DFT results

DFT (r2SCAN) gives hexagonal Al1 Co3 Mo2 in #194 a crystallographic density Dx of 8.951 g/cc, a mean nearest-neighbour distance of 2.403 angstrom, an a-axis lattice constant of 4.779 angstrom, a c of 7.423 angstrom and a min. NN distance for Mo of 2.615 angstrom.

r²SCAN+rVV10 gives Ti2Rh8Zn3InGa2 in I4/mmm (remark: doubtful: it includes the strain energy of another functional's geometry) a ΔHf of -0.74 eV atom⁻¹.

DFT (LDA) gives tetragonal Ag1 Ga2 Na1 S4 in #121 (remark: doubtful) a hole effective mass (harmonic mean over directions) of 1.026 m_e.

rVV10 predicts that monoclinic C5H7N3O3 in #14 (at 6 GPa) has a minimum optical phonon frequency ω_min at the Γ point (imaginary modes negative) of 50.77 1/cm.

PET-MAD-S 1.6 (machine-learned potential) gives tetragonal B2 Hf1 Zr1 in #123 a shear modulus (VRH average) of 94.61 GPa, a VRH Young's modulus of 236.6 GPa, an elastic stiffness coefficient c11 of 277.1 GPa, an elastic stiffness coefficient c12 of 120.0 GPa, an elastic stiffness coefficient c13 of 77.11 GPa and an elastic stiffness coefficient c33 of 318.3 GPa.

hybrid DFT (HSE06) predicts that tetragonal Cs3 Mo1 O8 in #121 has an absorption edge at α = 10 μm⁻¹ of 5.819 eV, a 589 nm reflectivity of 7.554 %, a 589 nm refractive index of 1.758, an absorption index k at 589 nm of 0.000, a 193 nm refractive index of 1.986 and an absorption index k at 193 nm of 0.318.

DFT (LDA) predicts that trigonal Hf1 S2 Se2 V1 in #164 (lattice fixed to that of HfTaS2Se2) has a theoretical band-gap energy of 0.00 eV.

DFT (r2SCAN) gives trigonal Ir1 Li1 Se2 in #164 (at 4 GPa) a cell volume per atom of 17.2 A^3/atom.

DFT (r2SCAN) gives rhombohedral As1 Li1 Rb5 Sb1 in #160 a hole effective mass (harmonic mean over directions) of 1.368 m_e.

MACE-MPA-0 (machine-learned potential) gives orthorhombic Au1 Y3 in #63 a bulk modulus B0 of 46 GPa.

MACE-MPA-0 (machine-learned potential) gives O'3-NaNiO2 in C2/m (-0.75% biaxial strain in the (001) plane) a ΔE vs. the undeformed cell of 1.185 meV atom⁻¹ and a mean in-plane stress σ∥ (positive = tensile) of -2.505 GPa.

DFT-PBEsol predicts that orthorhombic Ir3 Nb4 Rh1 in #47 has a theoretical band-gap energy of 0.00 eV.

DFT (r2SCAN) predicts that BiVF6 in Fm-3m has a crystallographic density Dx of 4.196 g/cc, a mean nearest-neighbour distance of 1.980 angstrom, an a-axis lattice constant of 8.396 angstrom and an average of the 6 shortest interatomic distances from the Bi site of 2.258 angstrom.

r²SCAN+D3(BJ) gives triclinic C14H16N2Se6 in #2 (at 4 GPa) a theoretical band-gap energy of 0.88 eV.

PBEsol+U predicts that orthorhombic UB2C has a D(E) averaged from about 0.2 eV below to about 0.2 eV above EF of 1.059 states/eV per atom.

DFT-PBEsol predicts that trigonal As2 Cd2 Sr1 in #164 (+1.6% strain along the [0001] axis, no transverse cell relaxation) (remark: without LO-TO splitting) has a highest-frequency Γ mode without LO–TO splitting of 167 1/cm.

PET-OMAD-S (machine-learned potential) predicts that TaB in Fm-3m has a polycrystalline P-wave velocity of 5.942 km/s, a vt (polycrystal) of 3.590 km/s and an elastic Debye temperature θD of 517.2 K.

PBEsol+D3(BJ) predicts that monoclinic Bi1 S1 in #12 (at 3 GPa) has a theoretical band-gap energy of 0.00 eV.

hybrid DFT (HSE06) predicts that cubic Ba2 Mg1 O6 Se1 in #225 (+2.4% equibiaxial strain in (001)) has a theoretical direct band gap of 2.430 eV and a median photon energy hν for optical transitions of 11.08 eV.

DFT (r2SCAN) gives orthorhombic B2 Ni2 Pd1 Ru1 in #42 (-1.6% equibiaxial strain in (010)) a ΔE vs. the undeformed cell of 6.946 meV atom⁻¹ and a mean in-plane stress σ∥ (positive = tensile) of -7.108 GPa.

DFT (r2SCAN) gives monoclinic Cd1 S1 Se1 Sn1 in #10 a median photon energy hν for optical transitions of 3.183 eV.

MS1 gives tetragonal Ta5 W2 in #139 a D(E) averaged from about 0.2 eV below to about 0.2 eV above EF of 0.938 states/eV per atom.

DFT (LDA) gives Nb2MoWSe8 in Pm (-1% biaxial strain in the (001) plane) a D(E) averaged from about 0.4 eV below to about 0.4 eV above EF of 0.416 states/eV per atom.

r²SCAN+D3(BJ) predicts that monoclinic In1 Se1 in #12 (-1.5% equibiaxial strain in (100)) (remark: doubtful: it relaxed to a cell whose proportions differ from the given one's by over 8%) has a cell volume per atom of 26.2 A^3/atom.

vdW-DF2 gives tetragonal Cu2 Hf1 In2 Ni2 Ti1 in #82 (remark: doubtful: it includes the strain energy of another functional's geometry) an energy measured from that of the P-4m2 ordering with an unlike-pair fraction of 100% of 63.52 meV atom⁻¹.

hybrid DFT (HSE06) gives rhombohedral Na1 Sb1 Se1 Te1 in #160 a crystallographic density Dx of 5.115 g/cc, a mean nearest-neighbour distance of 2.964 angstrom, an a-axis lattice constant of 4.238 angstrom, a c of 21.99 angstrom and an average of the 6 shortest interatomic distances from the Na site of 3.157 angstrom.

HSE06+D3(BJ) gives trigonal Hf1 Se6 Ta1 Zr1 in #156 (remark: doubtful: it includes the strain energy of another functional's geometry) a ΔHf of -1.28 eV atom⁻¹.

HSEsol gives cubic Np1 O2 in #225 a theoretical band-gap energy of 2.46 eV. Measurements on Np1 O2 (Fm-3m) find a band gap of 2.85 eV (film, 295 K, optical absorption).

HSE06+D3 gives triclinic C8H16N2O8S2 in #2 (-1.5% strain along the [001] axis, no transverse cell relaxation) (remark: doubtful: the result may have an error that comes from the set-up or the analysis) a CBM effective mass of 3.87 m_e.

DFT-PBEsol predicts that tetragonal Cr1 V3 in #129 (remark: without LO-TO splitting) has a highest-frequency Γ mode without LO–TO splitting of 317 1/cm.

PBE0-1/3 gives orthorhombic Ag1 Ca1 Sc1 Te3 in #63 (lattice fixed to that of SrScAgTe3) a theoretical band-gap energy of 2.17 eV.

PET-OMat-S (machine-learned potential) gives Ni3Cu5 in P4mm (-1% uniaxial strain along [110]) a cell volume per atom of 11.3 A^3/atom.